Computed values

- half-Heusler MgAuSn: GGA-PBEsol electronic DOS in a window of about ±0.2 eV centered on the Fermi energy 0.340 states/eV per atom, mean Fermi velocity ⟨v_F⟩ 10.11 10⁵ m/s, Voigt–Reuss–Hill shear modulus 30.58 GPa, VRH Young's modulus 81.13 GPa, stiffness matrix element C11 111.4 GPa, stiffness matrix element C12 61.31 GPa
- fluorite-type platinum dialuminide (Fm-3m), pressurized to 3 GPa: PBEsol+SOC electronic DOS in a window of about ±0.2 eV centered on the Fermi energy 0.385 states/eV per atom, mean Fermi velocity ⟨v_F⟩ 9.593 10⁵ m/s
- rock salt scandium arsenide (Fm-3m), +1% isotropic strain within the (001) plane: r²SCAN electronic DOS in a window of about ±0.2 eV centered on the Fermi energy 0.107 states/eV per atom, directionally averaged bare plasma frequency 2.482 eV, unscreened plasma energy in the basal plane 2.455 eV, intraband plasma frequency ω_p (E ∥ c) 2.536 eV, orientationally averaged ρλ figure of merit 56.25 10⁻¹⁶ Ω m², bulk resistivity × MFP, basal plane 57.31 10⁻¹⁶ Ω m²
- HfTaC2 (P4/nmm): r²SCAN electronic DOS in a window of about ±0.2 eV centered on the Fermi energy 0.213 states/eV per atom, Voigt–Reuss–Hill shear modulus 223.9 GPa, VRH Young's modulus 534.2 GPa, stiffness matrix element C11 571.6 GPa, stiffness matrix element C12 179.5 GPa, stiffness matrix element C13 114.9 GPa [experimental value: HfTaC2 (alloy, Fm-3m): Young's modulus = 549 GPa (95.7% dense)]
- molybdenum, pressurized to 2.5 GPa: DFT-LDA electronic DOS in a window of about ±0.2 eV centered on the Fermi energy 0.627 states/eV per atom, mean Fermi velocity ⟨v_F⟩ 8.148 10⁵ m/s, directionally averaged bare plasma frequency 9.181 eV, orientationally averaged ρλ figure of merit 5.568 10⁻¹⁶ Ω m² [experimental value: Mo (Im-3m): product of resistivity and mean free path = 7.7 10⁻¹⁶ Ω m² (film, 295 K, by Fuchs' model, Fuchs-Sondheimer fit of resistivity against thickness); Mo (Im-3m) at ambient pressure: plasma energy = 5.78 eV (from infrared Drude fit, optical)]
- cubic HfAg2In (Fm-3m), at the lattice parameters of HfCu2In: DFT-LDA electronic DOS in a window of about ±0.2 eV centered on the Fermi energy 0.290 states/eV per atom, mean Fermi velocity ⟨v_F⟩ 7.874 10⁵ m/s
- silver subfluoride (Ag2F) (P-3m1), uniaxially strained by +2% along [1-100], zero transverse strain: r²SCAN electronic DOS in a window of about ±0.2 eV centered on the Fermi energy 0.114 states/eV per atom, directionally averaged bare plasma frequency 4.730 eV, orientationally averaged ρλ figure of merit 23.74 10⁻¹⁶ Ω m², strain energy E_s 1.929 meV atom⁻¹, uniaxial stress (tension positive) 2.056 GPa
- rock-salt TiN (Fm-3m), at 3 GPa: GGA-PBEsol electronic DOS in a window of about ±0.2 eV centered on the Fermi energy 0.398 states/eV per atom, mean Fermi velocity ⟨v_F⟩ 7.383 10⁵ m/s, directionally averaged bare plasma frequency 7.980 eV, orientationally averaged ρλ figure of merit 5.923 10⁻¹⁶ Ω m² [experimental value: TiN (Fm-3m) at ambient pressure: plasma energy = 7 eV]
- B2 NiGa: GGA-PBE electronic DOS in a window of about ±0.2 eV centered on the Fermi energy 0.446 states/eV per atom, mean Fermi velocity ⟨v_F⟩ 6.848 10⁵ m/s
- cubic lanthanum dihydride: DFT-LDA electronic DOS in a window of about ±0.2 eV centered on the Fermi energy 0.315 states/eV per atom, mean Fermi velocity ⟨v_F⟩ 5.118 10⁵ m/s
- hexagonal YMgGe (P63/mmc): r²SCAN electronic DOS in a window of about ±0.2 eV centered on the Fermi energy 0.461 states/eV per atom
- tetragonal WVN (P4/nmm): GGA-PBE electronic DOS in a window of about ±0.2 eV centered on the Fermi energy 0.433 states/eV per atom
- NiAs-type SnCu (P63/mmc), +2.4% biaxial strain in the (0001) plane: GGA-PBE electronic DOS in a window of about ±0.2 eV centered on the Fermi energy 0.351 states/eV per atom, mean Fermi velocity ⟨v_F⟩ 10.82 10⁵ m/s, strain energy E_s 10.79 meV atom⁻¹, avg. in-plane stress (+ = tension) 3.417 GPa
- D022 titanium trialuminide, +0.75% isotropic strain within the (001) plane: GGA-PBE electronic DOS in a window of about ±0.2 eV centered on the Fermi energy 0.451 states/eV per atom, mean Fermi velocity ⟨v_F⟩ 4.484 10⁵ m/s, strain energy E_s 1.595 meV atom⁻¹, avg. in-plane stress (+ = tension) 1.880 GPa
- HfNb3N4 (P-6m2), on the lattice of HfZr3N4: GGA-PBEsol electronic DOS in a window of about ±0.2 eV centered on the Fermi energy 0.352 states/eV per atom
- hexagonal ScCdGe (P63mc): GGA-PBE electronic DOS in a window of about ±0.2 eV centered on the Fermi energy 0.463 states/eV per atom
- tetragonal HfTaCN (P4/mmm), at the lattice parameters of TiTaCN: GGA-PBE electronic DOS in a window of about ±0.2 eV centered on the Fermi energy 0.278 states/eV per atom, mean Fermi velocity ⟨v_F⟩ 9.887 10⁵ m/s
- cubic lithium (Im-3m): DFT-LDA electronic DOS in a window of about ±0.2 eV centered on the Fermi energy 0.490 states/eV per atom, mean Fermi velocity ⟨v_F⟩ 8.210 10⁵ m/s, directionally averaged bare plasma frequency 6.668 eV, orientationally averaged ρλ figure of merit 9.405 10⁻¹⁶ Ω m² [experimental value: plasma energy = 6.4 eV (by fitting optical data)]
- rock salt indium monotelluride, -1% isotropic strain within the (111) plane: GGA-PBEsol electronic DOS in a window of about ±0.2 eV centered on the Fermi energy 0.445 states/eV per atom, mean Fermi velocity ⟨v_F⟩ 10.38 10⁵ m/s, directionally averaged bare plasma frequency 6.909 eV, unscreened plasma energy in the basal plane 6.869 eV, intraband plasma frequency ω_p (E ∥ c) 6.989 eV, orientationally averaged ρλ figure of merit 11.60 10⁻¹⁶ Ω m²
- MgCu2 (P6/mmm): WC electronic DOS in a window of about ±0.2 eV centered on the Fermi energy 0.330 states/eV per atom, mean Fermi velocity ⟨v_F⟩ 10.52 10⁵ m/s, Voigt–Reuss–Hill shear modulus 42.26 GPa, VRH Young's modulus 110.5 GPa, stiffness matrix element C11 194.5 GPa, stiffness matrix element C12 89.93 GPa [experimental value: MgCu2 (Fd-3m): shear modulus = 36 GPa (Voigt average from measured stiffnesses)]
- tetragonal PtAg (P4/mmm), at the lattice parameters of PtZn: GGA-PBEsol electronic DOS in a window of about ±0.2 eV centered on the Fermi energy 0.810 states/eV per atom, mean Fermi velocity ⟨v_F⟩ 4.633 10⁵ m/s, stiffness matrix element C11 371.4 GPa, stiffness matrix element C12 310.8 GPa, stiffness matrix element C13 360.4 GPa, stiffness matrix element C33 364.3 GPa
- AuCu3-type LuPd3: r²SCAN (remark: doubtful) electronic DOS in a window of about ±0.2 eV centered on the Fermi energy 0.481 states/eV per atom
- tetragonal TiMo3 (P4/mmm): r²SCAN electronic DOS in a window of about ±0.2 eV centered on the Fermi energy 0.764 states/eV per atom, mean Fermi velocity ⟨v_F⟩ 5.614 10⁵ m/s, Voigt–Reuss–Hill shear modulus 70.20 GPa, VRH Young's modulus 191.1 GPa, stiffness matrix element C11 316.5 GPa, stiffness matrix element C12 222.3 GPa
- α-scandium: DFT-LDA electronic DOS in a window of about ±0.2 eV centered on the Fermi energy 1.824 states/eV per atom, mean Fermi velocity ⟨v_F⟩ 2.634 10⁵ m/s